r²SCAN+SOC run on ZnTa4In5 (P4/mmm) finished: atomic volume = 19.5 Å³ per atom
PBEsol run on Fe2PtGa3 (P4/mmm, no. 123) finished: atomic volume = 12.7 Å³ per atom
BEEF-vdW run on Al2NAs (Pmma, no. 51) finished: atomic volume = 15.9 Å³ per atom
MACE-MPA-0 (machine-learned potential) run on Y2HfScZn12 (P-6m2, no. 187) finished: atomic volume = 17.5 Å³ per atom
PET-OMat-S (machine-learned potential) run on Ta8Co3NiAl12 (R-3m, no. 166), P = 10 GPa finished: atomic volume = 14.0 Å³ per atom
PBEsol run on Y4AsP2Sb (Cmmm, no. 65) finished: atomic volume = 24.1 Å³ per atom
vdW-DF2 run on Zn3As2 (R-3c, no. 167) finished: atomic volume = 21.6 Å³ per atom; vs lab value: Zn3As2 (Pn-3m): volume 19.61 Å³/atom (diffraction)
r2SCAN run on In4NAsSb2 (P3m1, no. 156) finished: atomic volume = 28.2 Å³ per atom
HSE06 run on TiNb3C2P2 (P3m1) finished: atomic volume = 13.1 Å³ per atom
MACE-MPA-0 (machine-learned potential) run on Cr7Ge (Pm-3, no. 200) finished: atomic volume = 11.9 Å³ per atom
MACE-MPA-0 (machine-learned potential) run on L21-TiNi2Al, -1.6% biaxial strain parallel to (001) finished: atomic volume = 12.6 Å³ per atom
r²SCAN+rVV10 run on SrAu3Ni2 (P6/mmm, no. 191) finished: atomic volume = 18.1 Å³ per atom
PET-MAD-S 1.6+D3(BJ) (machine-learned potential) run on CO2 (Pbcn, no. 60), P = 1.5 GPa finished: atomic volume = 12.8 Å³ per atom; vs lab value: CO2 (Pa-3) at ambient pressure: volume 14.82 Å³/atom (150 K, diffraction)
HSE06+D3 run on C4H5N3O2 (P1, no. 1), P = 4 GPa finished: atomic volume = 8.1 Å³ per atom; vs lab value: C4H5N3O2 (P1) at ambient pressure: volume 9.69 Å³/atom (105 K, diffraction)
r2SCAN run on CsHTe (P21/m, no. 11), P = 2 GPa finished: atomic volume = 31.1 Å³ per atom
PBEsol run on SrVSbO6 (P1, no. 1) finished: atomic volume = 13.9 Å³ per atom
PBEsol run on Sn3PbO8 (Pm, no. 6), -2% biaxial strain parallel to (001) finished: atomic volume = 12.1 Å³ per atom
BEEF-vdW run on CuGe4 (P3121) finished: atomic volume = 18.9 Å³ per atom
MACE-MPA-0 (machine-learned potential) run on NbCo2 (P63/mmc, no. 194), -0.5% axial strain in the [0001] direction finished: atomic volume = 12.8 Å³ per atom; vs lab value: unstrained NbCo2 (Fd-3m): volume 12.95 Å³/atom (diffraction)
HSE06+D3 run on C6H12N2Te4 (P-1) finished: atomic volume = 13.4 Å³ per atom
PBEsol run on CuC4N6 (P42/mnm, no. 136) (remark: doubtful) finished: atomic volume = 16.1 Å³ per atom
r2SCAN run on Pt6InSb (P4/mmm, no. 123) finished: atomic volume = 16.4 Å³ per atom
r2SCAN run on WMo2CrC4 (Cm, no. 8) finished: atomic volume = 9.9 Å³ per atom
r2SCAN run on NaCuBi2O2Se2 (P-4m2) finished: atomic volume = 18.5 Å³ per atom